Crystal, Space group, System, Method, Remark, Result, expt.
Ti3CN2, P4/nmm, -, r²SCAN, -, length of lattice vector a 3.013 Å; c-axis length 12.81 Å; density ρ 5.245 g/cm3; mean nearest-neighbour (NN) spacing 2.112 Å; minimum nearest-neighbour distance 2.098 Å, -
CuAu2Te4, "C2/m, no. 12", "(001) slab, 12.1 Å film", PET-OMAD-S (machine-learned potential), -, specific surface energy 0.20 J m⁻², -
Ag15InSn4, P4/mmm, -, r2SCAN+SOC, doubtful, average DOS within approximately ±0.4 eV of the Fermi level 0.320 states/eV per atom, -
La2FeAlO6, "C2/m, no. 12", "Mn(Fe) center, 1 in 4", SOGGA, "not the ground state; doubtful: the moment doesn't fit the electron count, so bands are partly filled on this k-mesh", total spin moment ms of the cell 18.47 μB; maximum local spin moment 3.923 μB, -
CuZnRhO4, "Imma, no. 74", -, SCAN+rVV10, -, average DOS within approximately ±0.4 eV of the Fermi level 0.584 states/eV per atom, -
AgIn4, "I4/m, no. 87", "(001) slab, 7.3 Å film", HISS, -, computed electronic band gap 0.00 eV, -
LiAgGa2S4, "I-4, no. 82", -, r²SCAN, -, atomic volume 20.8 Å³/atom, -
ordered In0.5Al0.5Se, "C2/c, no. 15", "(100) slab, 12.0 Å film", r2SCAN+rVV10, -, conduction band minimum below the vacuum level 5.26 eV, -
Nb7Mo, P4/mmm, "neutral Nb vacancy (site 4 of 4), 32-atom cell, Mo-rich", GGA-PBEsol, -, formation enthalpy 3.78 eV, -
two-layer pseudowollastonite (CaSiO3), C2/c, "In substituting for Si (site 1 of 2), 1 in 6", r²SCAN, -, total spin moment ms of the cell 1 μB; maximum local spin moment 0.244 μB, -
Zr2TiSe6, "P-31m, no. 162", "sheet, 2 layers", rVV10, -, ionization potential 5.55 eV, -
HgZn2SSe2, "P3m1, no. 156", "Ga(Hg) center, 1 in 4", r²SCAN, -, substitution energy E_sub -0.23 eV, -
PbSn3S4, Pm, "neutral S vacancy (site 2 of 4), 32-atom cell, from the pure elements", HSE, doubtful: it includes the strain energy of another functional's geometry, formation enthalpy 1.98 eV, -
SrYCuS3, "P2_1/m, no. 11", "neutral V(S) center (next to 2 Sr and 3 Y), 36-atom cell", r²SCAN, -, average outward breathing displacement of the defect's nearest neighbours -0.008 Å; maximum atomic displacement in the host lattice 0.023 Å, -
MgZrPdZn, "F-43m, no. 216", "neutral Zr(Mg) center, 32-atom cell, from the pure elements", r²SCAN, -, formation enthalpy 0.61 eV, -
SnS2, "I-42d, no. 122", "(110) slab, 10.1 Å film", GW (G₀W₀@PBEsol), -, computed minimum vertical band gap 3.635 eV, bulk SnS2 (P-3m1): smallest direct gap = 2.88 eV (optical measurement)
AlBiTaNbO8, "P2, no. 3", -, r²SCAN, -, atomic volume 11.9 Å³/atom, -
VPd5Cu4, "P4/mmm, no. 123", -, r²SCAN, -, atomic volume 13.5 Å³/atom, -
Si5GeSn4, I-4m2, -, HSE, -, computed width of the largest electronic gap close to EF 0.809 eV; computed occupied-unoccupied gap 0.809 eV, -
Bi2CuO4, "I4/mmm, no. 139", "(100) slab, 5.9 Å film", LDA, -, average DOS within approximately ±0.2 eV of the Fermi level 0.323 states/eV per atom, -
Zr4NbC5, "R-3m, no. 166", -, rev-vdW-DF2, doubtful: it includes the strain energy of another functional's geometry, formation energy -0.93 eV/atom, -
La2Ag3Cu2, "C2/m, no. 12", "neutral V(La) center, 28-atom cell, from the pure elements", vdW-DF-C09, doubtful: it includes the strain energy of another functional's geometry, formation enthalpy 3.36 eV, -
La2Pt2Pd4B, "I4/mmm, no. 139", -, rev-vdW-DF2, -, average DOS within approximately ±0.4 eV of the Fermi level 0.349 states/eV per atom, -
AuCu2Ag, "P4/mmm, no. 123", -, HSE, -, computed electronic band gap 0.00 eV, -